MgBi2O6 (P-31m) by DFT (LDA) -> volume 13 Å³ per atom
delafossite AgInO2 (R-3m) by rSCAN -> volume 15 Å³ per atom [experiment: volume 14.63 Å³/atom (diffraction)]